Computed values

As measured, Sb2Se3 (Pnma) has a volume of 26.92 Å³/atom (diffraction).
Task: estimate the PBE+D3(BJ) result for rhombohedral antimony selenide.
Answer: atomic volume 26.2 Å³ per atom

Task: estimate the GFN1-xTB (tight binding) result for ordered Sn0.75Si0.25 [P3m1] (uniaxial strain ε = -2.25% along [0001]).
Answer: atomic volume 30.4 Å³ per atom

Experiment gives CaTiO3 (Pnma) a volume of 11.17 Å³/atom (diffraction).
Q: What does DFT (PBEsol) give for calcium titanate [P4mm]?
A: The atomic volume is 11.6 Å³ per atom.

In the lab, unstrained Si3N4 (P63/m) shows a volume of 10.40 Å³/atom (295 K, diffraction).
Q: What does PET-OMat-S (machine-learned potential) give for beta-silicon nitride (uniaxial strain ε = +2.4% along [11-20])?
A: The atomic volume is 10.7 Å³ per atom.

In the lab, unstrained LiNbO3 (R3c) shows a volume of 10.62 Å³/atom (300 K, diffraction).
Task: estimate the RPBE result for ferroelectric lithium niobate (under biaxial strain of -0.75% in the (0001) plane).
Answer: atomic volume 11.4 Å³ per atom

Task: estimate the PBE+D3(BJ) result for InCuCl4 [P2/m] (external pressure of 8 GPa).
Answer: atomic volume 18.8 Å³ per atom

As measured, unstrained SrI2 (Pbca) has a volume of 41.45 Å³/atom (diffraction).
Task: estimate the DFT (PBE) result for strontium iodide [Fm-3m] (under biaxial strain of +3% in the (001) plane).
Answer: atomic volume 45.6 Å³ per atom

Q: What does PET-OMAD-S (machine-learned potential) give for Sr2AgCBr [P4/mmm]?
A: The atomic volume is 24.3 Å³ per atom.